First-principles data

- LiNbO3-type ZnSnO3: rigid-ion Morse (force field) volume 11.0 Å³/atom
- hafnium zirconium oxide (HfZrO4) [P-4m2], +4.5% biaxial strain in the (001) plane: PBEsol volume 11.8 Å³/atom
- w-BN [P6_3mc]: PBE volume 6.0 Å³/atom [measured: BN (F-43m): volume = 5.91 Å³/atom (diffraction)]
- titanium vanadium tantalum carbide (Ti2VTa2C5) [R-3m], +1.5% biaxial strain in the (0001) plane: PET-MAD-S 1.6 (machine-learned potential) volume 10.5 Å³/atom
- half-Heusler MnPtSn: r2SCAN volume 19.9 Å³/atom [measured: volume = 20.48 Å³/atom (diffraction)]
- platinum palladium nickel silicide (Pt4Pd3NiSi8) [Pm], +2% biaxial strain in the (001) plane: PBEsol volume 14.7 Å³/atom
- Al2Ga6Te3Se3S2 [Pm], at 1.5 GPa: MACE-MPA-0+D3(BJ) (machine-learned potential) volume 24.6 Å³/atom
- goethite (HFeO2) [Pnma]: MACE-MPA-0 (machine-learned potential) volume 9.1 Å³/atom [measured: volume = 8.55 Å³/atom (298 K, diffraction)]